[LDA] CaLu₃Se₄ (Cmmm): D(E) averaged from about 0.2 eV below to about 0.2 eV above E_F = 0.416 states/eV per atom
[PBEsol] Ca3PtPd8 (R-3m): elastic constant C33 = 229.5 GPa, elastic constant C44 = 43.66 GPa, Poisson's ratio (Voigt–Reuss–Hill average) = 0.326, v_L (polycrystal) = 4.655 km s⁻¹, aggregate shear-wave velocity V_S = 2.364 km s⁻¹, Debye temperature (elastic) = 301.9 K
[SevenNet-l3i5 (machine-learned potential)] LiAgGaBO4 (I-4): bulk modulus = 115 GPa
[r²SCAN] Zr3Rh2PdAlIn2 (Amm2), +2% biaxial strain in the (001) plane: calculated bandgap = 0.0 eV
[PBEsol] TaNbAsP (Cm), +3% shear strain between [100] and [010]: elastic strain energy = 4.760 meV per atom, τ = 3.254 GPa
[WC] VPt₄Si₅ (P3m1), +2.4% biaxial strain in the (0001) plane: D(E) averaged from about 0.2 eV below to about 0.2 eV above E_F = 0.382 states/eV per atom
[MACE-MPA-0 (machine-learned potential)] HfPt₃ (Pm3̄m), on the lattice of CrPt3: G_H = 152.8 GPa, isotropic Young's modulus in the Voigt–Reuss–Hill (VRH) scheme = 401.9 GPa, elastic constant C11 = 515.7 GPa, elastic constant C12 = 284.4 GPa, elastic constant C44 = 184.2 GPa, Poisson's ratio (Voigt–Reuss–Hill average) = 0.315
[r²SCAN] Bi2O5 (C2/c): enthalpy of formation = -0.8 eV/atom
[HSE06] Lu2SiSe (R-3m) (remark: without LO-TO splitting): ω_max(Γ) = 315 cm^-1
[MACE-MPA-0 (machine-learned potential)] RbCO (I4/mmm): enthalpy of formation = -0.9 eV/atom
[r²SCAN] MgHg₂Zn₃Te₆ (P3m1), -1.2% biaxial strain in the (10-10) plane: hole eff. mass (directional harmonic avg.) = 0.230 m_e, elastic strain energy = 2.218 meV per atom, mean biaxial stress (tension positive) = -0.923 GPa
[PBEsol] AgCu₂BiSe₄ (I4̄2m): enthalpy of formation = -0.1 eV/atom
[r²SCAN] NiO2F (C2221): Debye temperature (elastic) = 515.8 K
[BEEF-vdW] MoP₂ (Cmc2₁), at 12 GPa: D(E) averaged from about 0.2 eV below to about 0.2 eV above E_F = 0.162 states/eV per atom
[LDA] orthorhombic perovskite SrMoO₃ (Imma), +0.8% biaxial strain in the (001) plane: D(E) averaged from about 0.4 eV below to about 0.4 eV above E_F = 0.379 states/eV per atom
[HSE06+BSE] BNH₅Cl (Cmc2₁): binding energy of the first direct exciton = 1.724 eV, lowest bright exciton energy = 5.599 eV, absorption edge at α = 10 μm⁻¹ = 6.141 eV, reflectance at 589 nm = 7.310 %, index of refraction at 589 nm = 1.741
[PET-OMat-S (machine-learned potential)] Pb₄SnSe₂Te₃ (I4mm): enthalpy of formation = -0.4 eV/atom
[r2SCAN+rVV10] In₄AlN₄Sb (R3m): D(E) averaged from about 0.2 eV below to about 0.2 eV above E_F = 0.131 states/eV per atom
[HSE06] Mg₂V₂O₇ (P1̄), -1.5% biaxial strain in the (001) plane (remark: doubtful): hole eff. mass (directional harmonic avg.) = 3.192 m_e
[HSE06] OsRuRh₈ (P2/m), -1% biaxial strain in the (100) plane: average volume per atom = 13 A^3/atom
[PBEsol] keatite (SiO₂) (P4₃2₁2), -1.5% uniaxial strain along [110]: elastic strain energy = 0.679 meV per atom, tension-positive uniaxial stress = -0.998 GPa
[PET-MAD-S 1.6+D3(BJ) (machine-learned potential)] NaAu₂As (Cmcm): enthalpy of formation = -0.3 eV/atom
[r²SCAN] BSb (P4₂/mnm): hole eff. mass (directional harmonic avg.) = 0.261 m_e
[MACE-MPA-0 (machine-learned potential)] TiV₂AlC₂ (P6₃/mmc): elastic constant C44 = 147.0 GPa, Poisson's ratio (Voigt–Reuss–Hill average) = 0.237, v_L (polycrystal) = 8.924 km s⁻¹, aggregate shear-wave velocity V_S = 5.238 km s⁻¹, Debye temperature (elastic) = 769.6 K
[LAK] Sr₂LuFeO₆ (Fm3̄m): average volume per atom = 13 A^3/atom
[HSE06@PBE] AlGa₃P₂As₂ (Cm), at 2 GPa: calculated direct band gap = 2.208 eV
[MACE-MPA-0 (machine-learned potential)] Zn₂SeO (P4̄m2): G_H = 28.02 GPa, isotropic Young's modulus in the Voigt–Reuss–Hill (VRH) scheme = 75.31 GPa, elastic constant C11 = 135.4 GPa, elastic constant C12 = 53.49 GPa, elastic constant C13 = 66.93 GPa, elastic constant C33 = 88.74 GPa
[PBEsol] Co₂PtPd (Pmmm) (remark: without LO-TO splitting): ω_max(Γ) = 232 cm^-1
[PBEsol] Mg₂Au₅P₂ (P4/mmm), on the lattice of Mg2Pd5P2: D(E) averaged from about 0.2 eV below to about 0.2 eV above E_F = 0.216 states/eV per atom
[mBJ] Be4Mg2SeTe5 (Cm) (remark: doubtful): hole eff. mass (directional harmonic avg.) = 0.485 m_e
[r²SCAN] K₂AlH₅ (P4/mmm): average volume per atom = 15 A^3/atom
[PBEsol] beta′-MoO₃: a = 7.273 Å, unit-cell parameter b = 7.630 Å, c = 10.67 Å, density = 4.399 g/cm³, nearest-neighbor distance averaged over all atoms = 1.768 Å, β (conventional cell) = 132.8 ° [experiment: a = 7.425 Å (neutron powder diffraction, on the paper's own axes); MoO3 (molybdite, Pnma): density 4.72 g/cm³ (calculated from X-ray cell)]